* BaSrTi2O6 (P4mm), -1.6% uniaxial strain along [110]: SCAN calculated lowest direct bandgap 2.660 eV [experiment: BaSrTi2O6 (alloy, Pm-3m): smallest direct gap = 3.96 eV (film, optical transmittance)]
* RuBi₂PbO₆ (R32, rhombohedral), 6 GPa: GGA-PBE calculated Eg 0.17 eV
* Ta₃SiC₄ (P4̄3m, cubic), +3% [001] uniaxial strain: GGA-PBEsol V/N 13.1 Å3/atom
* TiGeC2 (P63mc): LDA V/N 12.2 Å3/atom
* ordered MgPbSe₀.₅Te₁.₅ (Fmm2, orthorhombic): r²SCAN CBM effective mass 0.42 m0
* ScInNAs (P3m1, trigonal): LDA GH 27.00 GPa, Hill-averaged Young's modulus 73.55 GPa, C11 136.7 GPa, C12 75.71 GPa, C13 59.59 GPa, C33 138.2 GPa
* In₃Y₃Sc₂O₁₂ (R3, rhombohedral): GGA-PBEsol calculated density 5.715 g/cm3, average nearest-neighbor distance 2.117 angstrom, unit-cell parameter a 5.546 angstrom, unit-cell edge length c 29.23 angstrom, ⟨dNN⟩ (Y site, 6-fold coordination) 2.274 angstrom
* ordered CdS₀.₂₅Se₀.₂₅Te₀.₅ (Pm, monoclinic), 2 GPa: LDA (remark: doubtful: the gap is so narrow that the bands may be crossed or inverted) calculated lowest direct bandgap 0.030 eV